Simulation summary

Experimentally, AlPO4 (P3121) has a volume of 12.89 Å³/atom (diffraction). Calculations on AlPO4 (aluminum phosphate) (space group Cm, #8) with DFT (r2SCAN) yield a mean atomic volume of 15.6 Å³ per atom.